Computed values

| formula | space group | case | functional | remark | result | experimental value |
|---|---|---|---|---|---|---|
| (100) orthorhombic Sr2CdPAs surface | Cmc21, orthorhombic | slab thickness = 8.7 Å | r²SCAN | - | calculated energy gap 0.77 eV | - |
| triclinic TiAlBrCl5 | P1, triclinic | - | HSE06 | - | calculated energy gap 2.31 eV | - |
| filled skutterudite ThRu4P12 | - | neutral P_Ru defect, pure-element reservoirs, 34-atom supercell | r²SCAN | - | E_f 5.09 eV | - |
| NbW2 | P-3m1 | (10-10) surface, 15.6 Å film | r²SCAN | - | ⟨dNN⟩ 2.683 Å; z_max − z_min of the slab's atomic positions 14.03 Å; shortest interatomic distance 2.547 Å | - |
| monoclinic Ti3C2O | C2/m, monoclinic | neutral Vac_Ti defect (site 1 of 2), calculated in a cell of 36 atoms | r2SCAN+D3(BJ) | - | density of states within about 0.4 eV of the Fermi energy 0.280 states/eV per atom | - |
| CaZnIn4 | Cmcm | - | HISS | doubtful | density of states within about 0.4 eV of the Fermi energy 0.309 states/eV per atom | - |
| cubic Ba2OsInO6 | Fm-3m, cubic | - | HSE06 | not the ground state | calculated largest Eg near the Fermi energy 2.259 eV; calculated electronic gap between occupied and empty levels 2.259 eV; largest on-site spin moment 1.677 Bohr magnetons | - |
| Ti2VC | P63/mmc | - | r²SCAN | doubtful: the cell's symmetry or starting geometry may have kept it from a lower structure | density of states within about 0.4 eV of the Fermi energy 0.950 states/eV per atom | - |
| BaCaSn | - | (001) thin film, approx. thickness 10 Å, Sr instead of the outermost Ba | rVV10 | - | ionisation energy 2.93 eV | - |
| trigonal ZnGeWO6 | P-31c, trigonal | - | r²SCAN | doubtful | orientationally averaged effective hole mass (harmonic average) 1.047 m_0 | - |
| Zr3S2Se4 | - | two-dimensional structure | r2SCAN+rVV10 | - | EA 5.18 eV | - |
| BaCu2Al | - | (10-10) film, about 7 Å thick (on the ordered crystal's own axes) | HSE12s | - | density of states within about 0.2 eV of the Fermi energy 0.495 states/eV per atom | - |
| monoclinic TaPt3Ni | C2/c, monoclinic | - | r2SCAN+rVV10 | - | calculated energy gap 0.00 eV | - |
| monoclinic In2AlAs3 | C2, monoclinic | - | optB88-vdW | doubtful: it includes the strain energy of another functional's geometry | E_f -0.33 eV per atom | - |
| tetragonal Ta2W2VC5 | I4/mmm, tetragonal | neutral Va_W defect, calculated in a cell of 50 atoms | r²SCAN | - | mean radial displacement of the defect's first coordination shell (positive outward) 0.006 Å; max. displacement of host atoms 0.213 Å | - |
| SrInClBr2 | P21/m | (010) surface, 7.1 Å film | r2SCAN+SOC | - | ionisation energy 5.65 eV | - |
| tetragonal TlCuSe | P4/nmm, tetragonal | neutral Vac_Cu defect, calculated in a cell of 24 atoms | rev-vdW-DF2 | - | calculated electronic gap between occupied and empty levels 0.000 eV | - |
| (11-20) rhombohedral KLaS2 surface | R-3m, rhombohedral | slab thickness = 12.7 Å | SevenNet-0 (machine-learned potential) | - | E_surf 0.62 J m-2 | - |
| (001) orthorhombic Mn6Co5Ni surface | Immm, orthorhombic | slab thickness = 6.0 Å | PBEsol | - | E_surf 2.77 J m-2 | - |
| (11-20) hexagonal IrRhZn4Si2 surface | P-6m2, hexagonal | slab thickness = 8.1 Å | LDA | - | density of states within about 0.2 eV of the Fermi energy 0.296 states/eV per atom | - |
| CaFe2Al3 | Cmcm | neutral N interstitial, 24-atom cell, from the pure elements | PBEsol | - | E_f -1.50 eV | - |
| Zr3Au2Zn4 | - | (001) thin film, approximately 14 Å in thickness, {10-11}-oriented in the parent hexagonal frame, magnesium in place of the outermost zinc | HSE12s | - | density of states within about 0.2 eV of the Fermi energy 0.499 states/eV per atom | - |
| Cd3SnSe4 | I-42m | (100) surface, 6.2 Å film | HSE06 | - | calculated energy gap 1.72 eV | - |
| rhombohedral Sc6BiO12 | R-3, rhombohedral | neutral Bi_i defect, pure-element reservoirs, 38-atom supercell | r²SCAN | doubtful | E_f 0.43 eV | - |
| LaCo2P2 | P4/nmm | (100) surface, 6.0 Å film | PBEsol | - | E_vac − EF 3.72 eV | - |
| (10-11) rhombohedral Ta6NbCo6 surface | R-3m, rhombohedral | slab thickness = 12.6 Å | r²SCAN | - | E_vac − EF 4.28 eV | - |
| (111) cubic Cu2P surface | Fm-3m, cubic | slab thickness = 6.2 Å | HSE06 | - | E_vac − EF 5.40 eV | - |
| (010) monoclinic Sc2PtSn surface | P21/m, monoclinic | slab thickness = 8.8 Å | r²SCAN | - | E_surf 1.39 J m-2 | - |
| orthorhombic LuNiAl2 | Cmcm, orthorhombic | - | r²SCAN | - | E_f -0.69 eV per atom | - |
| Pu2O2ICl | P4mm | - | PBEsol+U+SOC | - | largest on-site spin moment 4.789 Bohr magnetons; largest magnitude of the atomic orbital moment μL 4.288 Bohr magnetons | - |
| (010) monoclinic Ge5S2Se2Te surface | Cm, monoclinic | slab thickness = 7.8 Å | PBEsol | - | ⟨dNN⟩ 2.513 Å; z_max − z_min of the slab's atomic positions 6.415 Å; shortest interatomic distance 2.381 Å | - |
| orthorhombic CsMnO4 | - | - | HSE06 | - | cell length a 10.12 Å; lattice constant b 5.971 Å; unit cell dimension c 8.102 Å | a = 10.063, b = 5.801, c = 7.944 Å (diffraction, on the paper's own axes) |